{"formula": "In6As5Sb", "sg": "Pm, No. 6", "case": "Cd_In center (site 3 of 6), x_Cd = 8.33%", "xc": "DFT (PBE)", "calculated gap between filled and empty levels [eV]": 0.000}
{"formula": "(111) L12 PdAu3 surface", "sg": "Pm-3m, No. 221", "case": "9.3 Å thick film", "xc": "EAM (force field)", "surface energy [J/m²]": 1.05}
{"formula": "(11-20) ordered HgS0.5Se0.5 surface", "sg": "P3m1, No. 156", "case": "6.4 Å thick film", "xc": "DFT-LDA", "electron affinity [eV]": 4.75}
{"formula": "ordered Pd3Zn0.5Hg0.5", "sg": "P-6m2, No. 187", "case": "neutral Zn_Pd center (site 2 of 2), supercell size: 24 atoms, reference: pure elements", "xc": "r2SCAN meta-GGA", "remark": "doubtful: it includes the strain energy of another functional's geometry", "formation energy [eV]": -0.97}
{"formula": "ordered W0.5Mo0.5O3", "sg": "P4/n, No. 85", "case": "neutral Mo_W center, supercell size: 32 atoms, reference: pure elements", "xc": "AM05", "remark": "doubtful: it includes the strain energy of another functional's geometry", "formation energy [eV]": 0.50}
{"formula": "SnGe", "sg": "F-43m", "xc": "GFN1-xTB (tight binding)", "elastic Debye temperature [K]": 218.9}
{"formula": "GaTe", "sg": "R3m, No. 160", "case": "2D form, 2L", "xc": "DFT-LDA", "calculated band gap [eV]": 0.83, "lab value": "GaTe (C2/m): band gap = 1.67 eV (nanostructure, 4 layers, room-temperature photoluminescence peak)"}
{"formula": "HfSn2Se6", "sg": "C2/m, No. 12", "case": "2D form, 1 ML", "xc": "PBE+D3(BJ)", "ionization potential [eV]": 5.82}
{"formula": "PtSeTe", "sg": "P3m1, No. 156", "case": "Bi_Se center, 1 of 9 replaced", "xc": "DFT (PBE)", "lattice constant a [Å]": 3.967, "lattice constant c [Å]": 5.397, "mean distance from the doped site to its 3 nearest neighbours [Å]": 2.791, "change in volume per atom [%]": 4.022}
{"formula": "MnNiP", "sg": "Pnma, No. 62", "xc": "PET-OMat-S (machine-learned potential)", "volume [Å³ per atom]": 11.3}
{"formula": "ordered Ge0.75Si0.25O2", "sg": "C2, No. 5", "case": "neutral Si_Ge center (site 1 of 2), supercell size: 24 atoms, reference: pure elements", "xc": "MACE-MPA-0 (machine-learned potential)", "formation energy [eV]": -3.54}
{"formula": "ThNi", "sg": "Pnma", "case": "(100) surface, 6.9 Å film", "xc": "r2SCAN meta-GGA", "surface energy [J/m²]": 1.50}
{"formula": "(100) VW surface", "sg": "Cmmm, No. 65", "case": "6.2 Å thick film", "xc": "DFT (PBE)", "surface energy [J/m²]": 3.56}
{"formula": "HfTa4C5", "sg": "C2/m, No. 12", "xc": "r2SCAN+rVV10", "density of states within about 0.4 eV of the Fermi level [states/eV per atom]": 0.263}
{"formula": "ordered SnAs0.75P0.25", "sg": "Pm-3m, No. 221", "xc": "DFT (PBE)", "volume [Å³ per atom]": 23.9}
{"formula": "C15 HfZn2", "case": "neutral B_i center, Zn-rich environment, 24 atoms per supercell", "xc": "r2SCAN meta-GGA", "formation energy [eV]": 1.38}
{"formula": "ordered Mg0.6Zn0.4O", "sg": "R-3m, No. 166", "case": "neutral V_O center (next to 6 Mg), simulation box of 40 atoms", "xc": "DFT (PBEsol)", "mean outward shift of the defect site's first shell of neighbours [Å]": 0.017, "largest shift of a host atom [Å]": 0.018}
{"formula": "BaSrZnAs2", "sg": "P3m1, No. 156", "xc": "DFT (PBEsol)", "remark": "doubtful", "density of states within about 0.2 eV of the Fermi level [states/eV per atom]": 0.174}
{"formula": "NaAgPdH4", "sg": "I-4m2, No. 119", "xc": "DFT (PBE)", "volume [Å³ per atom]": 11.7}
{"formula": "Au2O3", "sg": "Fdd2, No. 43", "xc": "DFT (PBEsol)", "volume [Å³ per atom]": 13.1, "lab value": "volume = 12.95 Å³/atom (diffraction)"}
{"formula": "sphalerite-type CdTe", "case": "Li_Cd center, 1 of 16 replaced", "xc": "DFT (PBEsol)", "substitution energy [eV]": -0.15}
{"formula": "(010) CsNC surface", "sg": "Amm2, No. 38", "case": "14.4 Å thick film", "xc": "r2SCAN meta-GGA", "calculated smallest direct gap [eV]": 5.203}
{"formula": "In5GaSe6", "sg": "Cm, No. 8", "xc": "PET-MAD-S 1.6+D3(BJ) (machine-learned potential)", "shear modulus (Hill average) [GPa]": 15.96, "Young's modulus (Hill average) [GPa]": 40.47}
{"formula": "ordered ZnS0.5Se0.5", "sg": "R3m, No. 160", "xc": "SevenNet-0 (machine-learned potential)", "volume [Å³ per atom]": 21.9}